- LiIn2BiI6 (space group No. 146): PET-MAD-S 1.6 (machine-learned potential) (remark: without LO-TO splitting) top optical phonon 169 cm-1
- In4GaSb3Te3 (space group Pmm2): PET-OMat-S (machine-learned potential) volume 36.4 Å³/atom
- B19 TiAu (space group Pmma), -3% biaxial strain in the (100) plane: PBEsol (remark: without LO-TO splitting) top optical phonon 263 cm-1
- Mg2Cd3O5 (space group I4/mmm): r2SCAN energy of formation -1.85 eV/atom
- NbSbO5 (space group No. 85): PET-OMat-S (machine-learned potential) bulk modulus 48 GPa
- CdZn2Te3 (space group P3m1): r2SCAN volume 30.7 Å³/atom
- Sr2SI2 (space group No. 164): LDA volume 34.4 Å³/atom
- YInSe2 (space group No. 160): r2SCAN+rVV10+SOC volume 28.2 Å³/atom
- TiAg (space group No. 51): MACE-MPA-0 (machine-learned potential) lowest optical phonon at the zone centre (negative if imaginary) 54.07 cm⁻¹
- La2HfZrO7 (space group Cm), at 10 GPa: LDA calculated smallest direct gap 3.067 eV
- Sn2S3Se (space group No. 44): optB88-vdW (remark: doubtful: it includes the strain energy of another functional's geometry) energy of formation -0.47 eV/atom
- yttrium oxytelluride (Y2O2Te) (space group No. 139), (110) plane strained biaxially by -1.6%: PET-OMAD-S (machine-learned potential) mean lattice thermal conductivity at 300 K 13.78 W/(m K), lattice thermal conductivity across the c axis at 300 K 17.14 W/(m K), lattice thermal conductivity along the c axis at 300 K 7.048 W/(m K), mean lattice thermal conductivity at 300 K with a single isotope of each element 14.11 W/(m K)
- Ti3NbAl4 (space group No. 6): PBEsol calculated band gap 0.00 eV
- BeSnP2 (space group No. 122): r2SCAN elastic constant C33 133.0 GPa, elastic constant C44 67.38 GPa, Poisson's ratio (Hill average) 0.217, longitudinal speed of sound in a polycrystal 6.209 km/s, transverse speed of sound in a polycrystal 3.733 km/s, elastic Debye temperature 453.8 K
- NaAgAl2S4 (space group No. 82), (001) plane strained biaxially by +1%: HSE06 volume 22.2 Å³/atom
- LaScGa2 (space group No. 123), [001] axis strained uniaxially by -1%: mBEEF density of states within about 0.2 eV of the Fermi level 0.587 states/eV per atom, mean Fermi velocity 3.994 10⁵ m/s, energy relative to the unstrained cell 0.629 meV/atom, uniaxial stress, positive in tension -1.348 GPa
- SeP2O6F2 (space group No. 147): LDA (remark: doubtful: it includes the strain energy of another functional's geometry) energy of formation -2.08 eV/atom
- ZnLa2 (space group No. 15), lattice fixed to that of MgLa2: PBEsol density of states within about 0.2 eV of the Fermi level 1.291 states/eV per atom, Drude plasma energy (mean over directions) 3.046 eV, resistivity times mean free path, ρλ (mean over directions) 17.03 10⁻¹⁶ Ω m²
- Al2AsSb (space group No. 115): r2SCAN hole mass (harmonic mean over directions) 0.224 m_e
- ScHBrI (space group No. 160): r2SCAN+D3(BJ) volume 21.5 Å³/atom
- CdZn3S2Te2 (space group No. 6): LMBJ mean electron mass 0.24 m_e
- NaInS2 (space group No. 122): HSEsol+SOC calculated smallest direct gap 3.039 eV, hole mass (harmonic mean over directions) 0.676 m_e
- Ba2Sr2ZnAu (space group No. 115): r2SCAN+D4+SOC energy of formation -0.24 eV/atom
- Zr6Cr3NiIr2 (space group No. 65): r2SCAN density 9.111 g/cm³, mean distance to the nearest neighbour 2.816 Å, lattice constant a 4.614 Å, lattice constant b 13.83 Å, lattice constant c 6.547 Å, mean distance from the Ni site to its 14 nearest neighbours 3.007 Å
- β1-trinickel silicide: HSE06 lowest optical phonon at the zone centre (negative if imaginary) 207.8 cm⁻¹
- CaZrIr2 (space group No. 123), biaxially strained by -4.5% in the (001) plane, cell otherwise fixed: LDA density of states within about 0.2 eV of the Fermi level 0.336 states/eV per atom
- L12 Pt3Ni, +2.25% [110]/[001] shear strain: vdW-DF-C09 net moment 0.31 μB/atom
- tetragonal CsO2 (space group I4/mmm): r2SCAN volume 23.0 Å³/atom; vs lab value: volume = 24.55 Å³/atom (diffraction)
- BaCa8As6 (space group No. 148), lattice fixed to that of BaSr8As6: PBEsol mean distance to the nearest neighbour 3.078 Å, mean distance from the Ca site to its first shell of neighbours 3.311 Å
- MgGePAs (space group No. 24): PBEsol calculated band gap 1.16 eV
- Ti2PtAg (space group No. 123): PBEsol elastic Debye temperature 317.6 K
- La2AgCuSi2 (space group No. 187): MS-PBEl volume 22.5 Å³/atom